Formula  Symmetry  System  Functional  Theoretical minimum vertical band gap [eV]  experiment
Rb₅LiSe₃  P6̄2m  at 2 GPa  HSE06@PBE  2.214  -
NaBiF₂I₂  P4mm  -  PBE0  2.993  -
Ta₂Nb₄O₁₅  Cm  -  r²SCAN  3.198  -
PbZnSe₂  P3m1  at 1 GPa  PBE0@PBE  2.519  -
ordered InP₀.₇₅As₀.₂₅  Cm  -  HSE06  0.903  -
baddeleyite-type TaNO  -  -3.6% [001] uniaxial strain  PBE  1.966  unstrained TaNO (P21/c): smallest direct gap = 2.67 eV (powder, optical)
rutile (TiO₂)  -  -3% (110) biaxial strain  vdW-DF2  1.760  unstrained TiO2 (rutile, P42/mnm): smallest direct gap = 3.2 eV
BAlN₂  P3m1  -  LDA  5.369  -
ordered In₀.₅Ga₁.₅O₃  R3  -  PBE0@PBE  4.638  In0.5Ga1.5O3 (alloy, monoclinic beta-Ga2O3 type (dominant), C2/m): band gap = 4.55 eV (film)
ordered Mg₀.₆Zn₀.₄S  Immm  -2% [010] uniaxial strain  HSE06@PBE  2.239  -
2H-CuInO₂  -  +3% [0001] uniaxial strain  HSE06  2.469  -
Cd₂AsI  -  nanosheet  PBE  0.235  -
PbP  -  sheet  HSE06  1.127  -
ordered SnS₁.₅Se₀.₅  Imm2  +1.2% [100] uniaxial strain  HSE06@PBE  1.569  -
Ga2AlNP2  Imm2  -  GW (G₀W₀@PBE)  1.067  -
In₂AlP₃  I4̄m2  -  GLLB-SC  2.205  -